AuTe2I in Pmma, +1.5% uniaxial strain along [001] by PET-MAD-S 1.6 (machine-learned potential) -> cell volume per atom 32.0 Å^3/atom; vs experiment: unstrained AuTe2I (Pmma): volume 30.24 Å³/atom (diffraction)
K2Be2AsSb in P-6m2 by PBEsol -> formation enthalpy -0.26 eV/atom
Ag3Cd in P63/mmc, +1% uniaxial strain along [11-20] by PBE -> density of states N(E) averaged over approximately E_F ± 0.2 eV 0.222 states/eV per atom
Ho2Co2Pb in P4/mbm by PBE -> cell volume per atom 20.3 Å^3/atom
InGa2P3 in P3m1, +1.5% (0001) biaxial strain by GFN1-xTB (tight binding) -> cell volume per atom 23.9 Å^3/atom
Al2NP in P-6m2 by PBE+D3(BJ) -> cell volume per atom 16.0 Å^3/atom
β-Sn-type indium(III) antimonide, -0.5% (001) biaxial strain by PBEsol -> density of states N(E) averaged over approximately E_F ± 0.2 eV 0.400 states/eV per atom, mean magnitude of the group velocity on the Fermi surface 12.12 10⁵ m/s, E_strain 0.471 meV/atom, mean in-plane stress (negative in compression) -0.600 GPa
wurtzite aluminum arsenide by GFN1-xTB (tight binding) -> G_H 27.43 GPa, modulus of elasticity (Hill average) 72.43 GPa, elastic stiffness c11 106.1 GPa, elastic stiffness c12 54.31 GPa, elastic stiffness c13 37.64 GPa, elastic stiffness c33 134.2 GPa; vs experiment: AlAs (F-43m): shear modulus 44 GPa, Young's modulus 116 GPa